Calculated properties

With HSE06 hybrid DFT, we obtain for the (111) surface of L12 Mn3Sb (space group Pm-3m) (film thickness 6.5 Å) a density of states within about 0.2 eV of the Fermi level of 0.390 states/eV per atom, a spin polarisation near the Fermi level of -33.90 % and a largest spin moment on one atom of 4.141 μB.

Calculations on the Cd_Al defect in gadolinium aluminate perovskite (doped with 25% cadmium) with N12-SX yield a computed widest gap near the Fermi level of 5.621 eV, a computed gap between filled and empty levels of 0.651 eV, a net spin moment of the cell of 27 μB and a largest spin moment on one atom of 6.834 μB. Experimentally, undoped GdAlO3 (Pnma) has an optical gap of 7.08 eV (host exciton energy).

Calculations on monoclinic BaTa2O6 (barium metatantalate) (space group C2/m) with DFT (PBEsol) yield a computed widest gap near the Fermi level of 3.941 eV and a computed gap between filled and empty levels of 3.941 eV. Experiment gives BaTa2O6 (orthorhombic) a band gap of 4.1 eV.

Calculations on the (110) surface of Ti3Ni5 (space group P4/mmm) (4.3 Å film) with DFT (PBEsol) yield a density of states within about 0.2 eV of the Fermi level of 0.977 states/eV per atom.

With v2-sregTM, we obtain for the (0001) surface of hexagonal IrZn2Ge (space group P6_3/mmc) (film thickness 12.3 Å) a work function of 3.9 eV.

With r2SCAN-L, we obtain for the (110) surface of tetragonal Na3BrI2 (space group I4/mmm) (film thickness 15.7 Å) (remark: doubtful: it includes the strain energy of another functional's geometry) a surface energy of 0.1 J/m².

Calculations on the (110) surface of monoclinic Ti8C3N2 (space group C2/m) (film thickness 5.1 Å) with DFT (PBEsol) yield a surface energy of 2.6 J/m².

Calculations on a neutral As-on-P antisite (site 2 of 2) in La6As2P3S (space group C2/m) (36-atom cell) with r2SCAN meta-GGA yield a mean outward shift of the defect site's first shell of neighbours of 0.031 Å and a largest shift of a host atom of 0.037 Å.